Computed values

When a two-dimensional crystal of Tl<sub>2</sub>O (thallium(I) oxide) (R-3m) (number of layers: 1) is calculated with r2SCAN+rVV10, the electron effective mass m* is 0.13 m0. We ran PET-OMat-S (machine-learned potential) on ScPtBi (F-43m) and found that its average volume per atom is 23 A^3/atom. When the (1 1 0) chalcopyrite magnesium silicon nitride surface (thickness t = 4.9 Å) is calculated with DFT-PBE, the E<sub>surf</sub> is 2.0 J m⁻². We ran DFT-PBE on the (11-20) InO<sub>4</sub>ScZn surface (R3m) (thickness t = 5.2 Å) and found that its E<sub>surf</sub> is 1.0 J m⁻². We ran DFT-PBE on the (1 1 0) Au<sub>2</sub>NiPd surface (P4/mmm) (thickness t = 8.3 Å) and found that its average nearest-neighbour interatomic distance is 2.668 Å, its z<sub>max</sub> − z<sub>min</sub> of the slab's atomic positions is 6.196 Å and its shortest interatomic distance d<sub>min</sub> is 2.583 Å. We ran DFT-PBE on the (11-20) GeSi<sub>3</sub> surface (P3m1) (H-passivated thin film, t = 3.9 Å) and found that its valence band maximum below the vacuum level is 5.5 eV. When the (1 1 1) face of cuprite (cuprous oxide) (thickness t = 7.5 Å) is calculated with DFT-PBE, the valence band maximum below the vacuum level is 4.9 eV. Experimentally, the (111) surface of Cu2O (Pn-3m) has an ionisation energy of 5.54 eV (cuprite, simple cubic, (111) face, 300 K, photoemission with 6 eV laser light). We ran revPBE on HfVTi2Si8 (Cm) (remark: doubtful: it includes the strain energy of another functional's geometry) and found that its enthalpy of formation is -0.4 eV atom⁻¹. We ran DFT-PBE on the (11-20) PbSn surface (R-3m) (thickness t = 10.2 Å) (remark: doubtful: it includes the strain energy of another functional's geometry) and found that its E<sub>surf</sub> is 0.3 J m⁻². When In5Ga2N7 (R3m) is calculated with GFN1-xTB (tight binding), the C<sub>44</sub> is 32.15 GPa. We ran vdW-DF-cx on the (110) surface of Co3Ni (P4/mmm) (5.2 Å film) and found that its net magnetization is 1.5 Bohr magnetons per atom. We ran MACE-MPA-0 (machine-learned potential) on a neutral O-site vacancy (next to 3 Ga) in trigonal indium gallium aluminum oxide (In$_{2}$GaAlO$_{4}$) (P$\bar{3}$m1) (relative to the pure elements, supercell of 32 atoms) and found that its formation energy is 3.9 eV.